DFT results

At the HSE06 level, BiInO3 (Pna2_1, orthorhombic) ((010) plane strained biaxially by +0.5%) shows a calculated lowest direct bandgap of 4.374 eV.
At the PBE0 level, Hf3Ge3N8 (R-3m) (+3% biaxial strain in the (11-20) plane, other dimensions held) shows a calculated lowest direct bandgap of 3.118 eV.
According to optB88-vdW, Li2CdGeBr6 (R3) has a calculated lowest direct bandgap of 2.779 eV.
According to HSE06, CsMgZnBO3Br2 (R3, rhombohedral) has a calculated lowest direct bandgap of 5.521 eV.
At the Hartree-Fock level, zinc-blende ZnS (F-43m, cubic) (uniaxial [110] strain of +3%, laterally clamped) shows a calculated lowest direct bandgap of 10.01 eV. Experiment gives unstrained ZnS (cubic, F-43m) a band gap of 3.68 eV (298 K).
According to HSE06, Sn5S2Se2Te (R3m) (+2.4% biaxial strain in the (10-10) plane, other dimensions held) (remark: doubtful: the cells may differ in a second way, such as a distortion that only some of them made, so their differences needn't come from the stated change) has a calculated lowest direct bandgap of 0.488 eV and an energy difference ΔE with respect to the unstrained lattice of 7.314 meV/atom.
At the M06-2X level, BaSr2Tl3S3Cl3 (Cm, monoclinic) (biaxially strained by +2% in the (001) plane, cell otherwise fixed) shows a calculated lowest direct bandgap of 5.250 eV.
According to HSE06, B2NP (P3m1, trigonal) has a calculated lowest direct bandgap of 1.914 eV.
According to HSE06+D3, GeH4 (I-43m, cubic) (remark: doubtful: two programs disagree under rev-vdW-DF2) has a calculated lowest direct bandgap of 7.598 eV.
According to r2SCAN0, Cs2CaMgAs2 (P-4m2) has a calculated lowest direct bandgap of 2.890 eV.
According to GFN1-xTB (tight binding), SiGe (R-3m, rhombohedral) ((0001) plane strained biaxially by -1.5%) (remark: doubtful: the gap is so narrow that the bands may be crossed or inverted) has a calculated lowest direct bandgap of 0.122 eV.
According to B3LYP, Ga2AlN3 (I-4m2, tetragonal) has a calculated lowest direct bandgap of 4.204 eV. In experiments on Ga2AlN3 (alloy, P63mc), the band gap is 4.09 eV (film, photoluminescence peak).
According to HSE06, Cu2ZnSiSe2Te2 (Fmm2, orthorhombic) has a calculated lowest direct bandgap of 1.044 eV.
At the M06-2X level, Y2ScInN4 (P4/mmm, tetragonal) ((001) plane strained biaxially by -1%) (remark: doubtful) shows a calculated lowest direct bandgap of 4.278 eV.
According to AM05, Ba2SrSeO6 (Fm-3m, cubic) (in the unit cell of Ba2CaSeO6) has a calculated lowest direct bandgap of 2.609 eV.
At the HISS level, CsClF6 (R-3m) shows a calculated lowest direct bandgap of 5.293 eV, a shear modulus (VRH average) of 4.07 GPa, an E_Hill of 10.64 GPa, a C11 of 14.86 GPa, a C12 of 6.08 GPa and a C13 of 6.35 GPa.
At the HSE06 level, SrPb2S3 (P-3m1, trigonal) shows a calculated lowest direct bandgap of 1.787 eV.
At the rVV10 level, SnPtS2Se2 (C2/m, monoclinic) (uniaxial [001] strain of +1.6%, laterally clamped) shows a calculated lowest direct bandgap of 0.849 eV.
At the HSE06 level, AlB3N4 (Pm, monoclinic) shows a calculated lowest direct bandgap of 4.933 eV.
According to HSE06, Al3SiCN3 (Pm, monoclinic) has a calculated lowest direct bandgap of 5.053 eV.
At the DD-r2SCANH+SOC level, GaSbO4 (P2/c, monoclinic) shows a calculated lowest direct bandgap of 4.593 eV.
At the vdW-DF2 level, Ag2TaNb5O16 (P1, triclinic) shows a calculated lowest direct bandgap of 1.991 eV.
According to LC-ωPBE, GeSi7 (Cm, monoclinic) has a calculated lowest direct bandgap of 5.730 eV.
According to PBEsol, Mg3ZnGe2O8 (R-3m, rhombohedral) has a calculated lowest direct bandgap of 2.348 eV.
At the B3LYP level, SrO2 (Cmcm, orthorhombic) shows a calculated lowest direct bandgap of 5.054 eV.
At the PBE0 level, SrAgSb (P63/mmc) (remark: doubtful) shows a calculated lowest direct bandgap of 1.798 eV.
According to r2SCAN, CsLiGa2S4 (I-4, tetragonal) has a calculated lowest direct bandgap of 2.536 eV.
At the HSE06+D3(BJ) level, 2H-GaS (uniaxial strain ε = -2.25% along [0001]) shows a calculated lowest direct bandgap of 2.576 eV. As measured, unstrained GaS (P63/mmc) has a smallest direct gap of 2.8 eV (298 K, approximate one-photon absorption edge).
At the DD-r2SCANH level, Ag2SnGeBr6 (R3, rhombohedral) (uniaxial strain ε = -4.5% along [0001]) shows a calculated lowest direct bandgap of 4.393 eV.
At the TPSSh level, Cs2LaBiTe4 (P2/m, monoclinic) shows a calculated lowest direct bandgap of 2.163 eV.
At the GW (G0W0 from r2SCAN) level, BeZn3Se3Te (R3m, rhombohedral) shows a calculated lowest direct bandgap of 2.097 eV.
According to HSE06, gamma-CsPbI3 (uniaxial strain ε = -1.6% along [100]) has a calculated lowest direct bandgap of 3.285 eV.